PBEsol gives Au₃BiSe₄ [C2/m] a density of states within about 0.2 eV of the Fermi level of 0.287 states/eV per atom.
r²SCAN gives Ba₂AuCuAs₂ [P6̄m2] (pressure: 8 GPa) a density of states within about 0.2 eV of the Fermi level of 0.068 states/eV per atom.
WC predicts that IrPtCuAl₃ [Pmm2] has a density of states within about 0.2 eV of the Fermi level of 0.508 states/eV per atom.
HISS gives ordered YTa₀.₅Nb₀.₅Sn [P4̄m2] ([110], [001] shear strain component = +3%) a density of states within about 0.2 eV of the Fermi level of 0.802 states/eV per atom, an energy relative to the unstrained cell of 3.766 meV/atom and a shear stress of 1.697 GPa.
Experimentally, unstrained UPSe (ZrSiS type, P4/nmm) has an ordered moment of 1.4 μB (for U). PBEsol+SOC gives UPSe [P4/nmm] (+1.6% strain applied along the [001] axis) a density of states within about 0.2 eV of the Fermi level of 1.597 states/eV per atom, a largest spin moment on one atom of 1.515 μB and a largest orbital moment on one atom, in size of 2.029 μB.
BLYP gives Sc₄Ag₂MgAl [R3̄m] a density of states within about 0.2 eV of the Fermi level of 1.129 states/eV per atom.
When FeNi3 (Pm-3m) is measured, the ordered moment is 2.97 μB (for Fe, neutron diffraction). HSE06 gives FeNi₃ [I4/mmm] a density of states within about 0.2 eV of the Fermi level of 0.301 states/eV per atom, a spin polarisation near the Fermi level of -30.91 % and a largest spin moment on one atom of 3.457 μB.
PBEsol predicts that ordered Ba₀.₅Sr₀.₅RuO₃ [Imm2] (+0.75% strain applied along the [001] axis) has a density of states within about 0.2 eV of the Fermi level of 0.506 states/eV per atom, a spin polarisation near the Fermi level of -7.67 %, a largest spin moment on one atom of 1.157 μB, an energy relative to the unstrained cell of 0.454 meV/atom and a uniaxial stress, positive in tension of 1.611 GPa.
r2SCAN+D3(BJ)-ATM predicts that TiIr2 [Fd-3m] has a density of states within about 0.2 eV of the Fermi level of 1.200 states/eV per atom and an energy relative to the Cmmm structure of 444.6 meV/atom.
HISS gives SrMg2Cu2 [I4/mmm] a density of states within about 0.2 eV of the Fermi level of 0.465 states/eV per atom, a shear modulus (Hill average) of 10.56 GPa, a Young's modulus (Hill average) of 29.13 GPa, an elastic constant C11 of 44.17 GPa, an elastic constant C12 of 39.77 GPa and an elastic constant C13 of 35.27 GPa.
LDA predicts that PtZn₂Ge [P6₃/mmc] ((0001) biaxial strain, ε = -3%) has a density of states within about 0.2 eV of the Fermi level of 0.221 states/eV per atom.
TPSS gives Hf₂InO [P6₃/mmc] a density of states within about 0.2 eV of the Fermi level of 0.624 states/eV per atom.